Computed values

Calculations on Al5Re3 (Cmmm) (at the lattice parameters of Mn3Al5) with BEEF-vdW yield a DOS near EF (about ±0.4 eV) of 0.729 states/eV per atom.
Calculations on HfWS4 (P-6m2) with HSE06+D3(BJ) yield a calculated band-gap energy of 0.00 eV.
Calculations on Cs2SiF6 (Fm-3m) (at the lattice parameters of Cs2RuF6) with HSE06 yield a calculated band-gap energy of 9.14 eV.
Calculations on CoCdCsH6 (P312) with r2SCAN (remark: doubtful) yield an electron effective mass of 1.16 m_e.
Calculations on Pd2Ir2SbAs (P4mm) with HISS yield a calculated band-gap energy of 0.00 eV.
With PBEsol, we obtain for GaAl3Fe12 (Imm2) (↑↓↑↓ spin stacking of (010) planes) an atomic volume of 11.1 Å^3/atom.
Calculations on Al4CuCo2Rh (R-3m) with r2SCAN yield a DOS near EF (about ±0.2 eV) of 0.601 states/eV per atom.
With AM05, we obtain for AlB2-type NbB2 (P6/mmm) a calculated band-gap energy of 0.00 eV. In the lab, it shows a band gap of 0 eV (a metal, no gap).